DFT results

| crystal | space group | system | method | remark | result | measured |
|---|---|---|---|---|---|---|
| Ta-Ru-Fe compound Ta2RuFe3 | P63/mmc | neutral Ta-on-Ru antisite, supercell size: 36 atoms | PBEsol+DMFT | - | largest lasting moment of a d shell in the paramagnet 0.705 μB; largest instantaneous moment of a d shell 1.969 μB | - |
| Sr2CaO3 (strontium calcium oxide) | Fddd | Sc substituting for Ca, 1/4 substitution | DFT-HSE06 | - | theoretical widest gap near the Fermi level 4.439 eV; theoretical gap between filled and empty levels 0.000 eV | - |
| Hf12TeS3 | P1 | - | DFT-HSE06 | - | formation energy -0.6 eV per atom | - |
| AlGa3Ge2O10 | Cm | - | MACE-MPA-0+D3(BJ) (machine-learned potential) | - | volume 11 Å³ per atom | - |
| F4 O2 Rb2 Te1 | C2/m | (1 1 0) face, 20.7 Å slab | DFT-r2SCAN | - | ionization energy 6.0 eV | - |
| Nb-In compound Nb2In5 | - | (100)-oriented film, approximately 10 Å thick, with Zn on the outermost In sites | HSEsol | - | density of states within about 0.2 eV of the Fermi level 0.678 states/eV per atom | - |
| Nb1 S3 Se1 W1 | Pm | - | rVV10 | - | density of states within about 0.4 eV of the Fermi level 0.481 states/eV per atom | - |
| Br2 Cl4 Rb2 Ru1 | I4/mmm | (1 0 0) face, 7.1 Å slab | DFT-HSE06 | - | electron affinity 5.3 eV | - |
| Ca-Ru-Ga compound CaRu2Ga3 | Cmcm | (1 1 0) face, 12.1 Å slab | DFT-HSE06 | - | density of states within about 0.2 eV of the Fermi level 0.405 states/eV per atom | - |
| At1 Ba2 F1 O1 | C2/m | La substituting for Ba (5-fold site), 1/12 substitution | r²SCAN0 | doubtful: the result may have an error that comes from the set-up or the analysis | largest spin moment on one atom 0.047 μB | - |
| Mg-Sc-Co compound MgSc2Co | P4/mmm | (1 1 0) face, 8.8 Å slab | DFT-HSE06 | doubtful: it includes the strain energy of another functional's geometry | surface energy 1.4 J/m² | - |
| TaIrSi (tantalum iridium silicide) | F-43m | Ru substituting for Ir, 1/16 substitution | PET-MAD-S 1.6 (machine-learned potential) | - | substitution energy 0.7 eV | - |
| VWIr2 | P4/mmm | neutral W vacancy, 32-atom cell, from the pure elements | r²SCAN+D3(BJ)+SOC | doubtful: it includes the strain energy of another functional's geometry | formation energy 3.0 eV | - |
| Ge1 O2 | C2/m | (1 1 0) face, 11.3 Å slab | DFT-r2SCAN | - | ionization energy 7.5 eV | - |
| LaScAl2 | P4/mmm | (110) surface, 5.0 Å film | r²SCAN+SOC | - | work function 2.9 eV | - |
| Cu2 Hg1 Se1 Sn1 Te3 | Cm | - | DFT (LDA) | - | density of states within about 0.4 eV of the Fermi level 0.166 states/eV per atom | - |
| ScZrTe | P4/nmm | - | DFT (LDA) | doubtful: it includes the strain energy of another functional's geometry | formation energy -0.8 eV per atom | - |
| ordered CdS0.8Se0.2 | Cm | neutral Cd vacancy (site 4 of 5), supercell size: 30 atoms | DFT-PBEsol | doubtful: the moment doesn't fit the electron count, so bands are partly filled on this k-mesh | net spin moment of the cell 0.561 μB; largest spin moment on one atom 0.066 μB | - |
| Fe-Al compound Fe4Al3 | I4/mmm | (0 0 1) face, 9.8 Å slab | MACE-MPA-0 (machine-learned potential) | - | surface energy 1.3 J/m² | - |
| V5Ru2 | C2/m | (100) surface, 9.3 Å film | DFT-r2SCAN | - | work function 4.0 eV | - |
| arsenopyrite-type FeAsTe | - | (0 1 0) face, 6.0 Å slab | HSEsol | - | theoretical smallest direct gap 1.352 eV | - |
| RbScHgF6 | P312 | O substituting for F, 16.7% O | DFT (LDA) | - | net spin moment of the cell 1 μB; largest spin moment on one atom 0.513 μB | - |
| Rb3LuF6 (rubidium lutetium fluoride) | C2/m | (0 1 0) face, 13.1 Å slab | DFT-PBEsol | - | electron affinity 1.7 eV | - |
| MgLaCu | P-62m | (10-10) surface, 6.6 Å film | DFT-PBEsol | - | surface energy 1.1 J/m² | - |
| L12 MgPt3 | - | - | r²SCAN+D3(BJ)+SOC | doubtful: it includes the strain energy of another functional's geometry | formation energy -0.6 eV per atom | formation enthalpy = -178 kJ/mol (powder, 298 K, solution calorimetry in tin) |
| L1₁-ordered PtCu | - | Pb substituting for Pt, 1/16 substitution | PET-MAD-S 1.6 (machine-learned potential) | - | substitution energy 1.5 eV | - |
| Pt5NiP (platinum nickel phosphide) | P4/mmm | As substituting for P, 1/4 substitution | BLYP | doubtful | density of states within about 0.4 eV of the Fermi level 1.125 states/eV per atom; spin polarisation near the Fermi level -14.55 %; net spin moment of the cell 2.155 μB; largest spin moment on one atom 0.341 μB | - |
| Y-Ni-Al-Tl compound Y2Ni6AlTl3 | C2/m | - | PET-OMat-S (machine-learned potential) | - | shear modulus (Hill average) 43.05 GPa; Young's modulus (Hill average) 113.7 GPa; highest zone-centre vibration of the computed cell 360.1 cm⁻¹; energy of mixing from YNi3Al2 and YNi3Tl2 in the Cmmm structure 6.417 meV/atom; Poisson's ratio (Hill average) 0.320; longitudinal speed of sound in a polycrystal 4.176 km/s | - |
| YS | - | (001) film, about 11 Å thick, with Gd for the outermost Y | DFT-HSE06 | - | largest spin moment on one atom 6.925 μB | - |
| Mg-Pt-Pd compound Mg2PtPd3 | Cmmm | (1 0 0) face, 8.0 Å slab | DFT-HSE06 | - | theoretical band gap 0.0 eV | - |
| SrCa2N2 (strontium calcium nitride) | P-3m1 | (11-20) face, 9.8 Å slab | r²SCAN+rVV10 | - | electron affinity 2.1 eV | - |
| BaMg2FeH8 (barium magnesium iron hydride) | P-3m1 | (10-10) face, 7.8 Å slab | HISS | - | ionization energy 5.8 eV | - |